Computed values

As measured, HgS (F-43m) has a volume of 25.05 Å³/atom (diffraction). According to Stillinger-Weber (force field), β-mercury sulfide has an average volume per atom of 25 Å3/atom.